Simulation summary

When CuCNS (R3m) is measured, the band gap is 3.6 eV (beta, hexagonal (rhombohedral), powder, UV-visible absorption). hybrid DFT (HSE06) gives 3R β-CuCNS a theoretical widest band gap in the vicinity of the Fermi level of 3.416 eV and a theoretical energy gap between occupied and unoccupied states of 3.416 eV.

N12-SX gives Te at the Cl position (18-fold site) in Ba₇F₁₂Cl₂ (space group P6̄) (site fraction 1/4) a theoretical widest band gap in the vicinity of the Fermi level of 4.123 eV, a theoretical energy gap between occupied and unoccupied states of 1.047 eV, a net μ_spin per cell of 1 μ_B and a highest spin moment of any atom of 0.581 μ_B.

HISS gives neutral Sn on the Sr site in SnHfSr₂O₆ (space group P2₁/c) (cell size N_atoms = 40) a theoretical widest band gap in the vicinity of the Fermi level of 5.601 eV and a theoretical energy gap between occupied and unoccupied states of 5.601 eV.

r2SCAN+D3(BJ) predicts that Al at the Zn position (site 2 of 4) in Zn₄Hg₂S₃Se₃ (space group P1) (site fraction 1/8) has a theoretical widest band gap in the vicinity of the Fermi level of 0.783 eV and a theoretical energy gap between occupied and unoccupied states of 0.000 eV.